Computed values

PBEsol run on Ni5PtAl2 [I4/mmm] finished: V/N = 11.6 Å^3/atom
PBEsol run on LiErNiSn [F-43m] finished: V/N = 16.8 Å^3/atom
SevenNet-l3i5 (machine-learned potential) run on Ba₂Ag₂Al₂Ga₃Sn [C2] finished: V/N = 24.7 Å^3/atom
PET-MAD-S 1.6 (machine-learned potential) run on Sr₂Bi₃ [Pnna] finished: V/N = 35.8 Å^3/atom; vs experimental value: volume = 35.03 Å³/atom (diffraction)